Computed values

In the lab, NiSi2 (Fm-3m) shows a volume of 13.17 Å³/atom (diffraction). DFT-LDA predicts that NiSi2 in Fm-3m has an average volume per atom of 13 Å^3/atom.

HSE12 predicts that CsRb3Gd4Se8 in R-3m has a bulk modulus of 37 GPa.

DFT (PBEsol) predicts that Li5NI2 in Immm has a static εr of 8.

DFT (PBEsol) predicts that the yttrium carbide Y₄C₃ in I4̄3d (pressure: 1.5 GPa) has an average volume per atom of 17 Å^3/atom.

r2SCAN meta-GGA predicts that SrAgTeCl in P4/nmm has a ΔHf of -1.6 eV/atom.

TPSS predicts that intermetallic MnCoPtNi in Pmmm has a calculated band-gap energy of 0.0 eV.

Experiment gives unstrained HfO2 (phase not stated) a band gap of 5.9 eV. HSE12 gives tetragonal HfO₂ ([110] axis strained uniaxially by +1.6%) a calculated band-gap energy of 6.7 eV.

Experiment gives unstrained TiS2 (P-3m1) a density of 3.22 g/cm³ (approximate). r2SCAN meta-GGA gives cubic TiS₂ in Fd3̄m ([001] axis strained uniaxially by -2.4%) a calculated density of 3.180 g cm⁻³, a mean nearest-neighbour (NN) spacing of 2.412 Å, a shortest S–X distance (X in the first shell) of 2.412 Å, a maximum distance from S to its first-shell neighbors of 2.431 Å and a mean strain normal to the load axis of 0.782 %.

HSE06+D3(BJ) predicts that C₂H₅PO₂ in P1 (pressure: 4 GPa) has an average volume per atom of 8 Å^3/atom.

PBEsol+SOC gives La2Sb in I4/mmm (+3.6% biaxial strain in the (001) plane) a density of states within about 0.2 eV of the Fermi energy of 1.486 states/eV per atom.

When C10H8FNO2S (P-1) is measured, the volume is 10.51 Å³/atom (113 K, diffraction). HSE06+D3 gives C10H8FNO2S in P-1 an average volume per atom of 10 Å^3/atom.

optB88-vdW predicts that the lithium yttrium scandium telluride Li₄YSc₃Te₈ in C2/m has an average volume per atom of 27 Å^3/atom.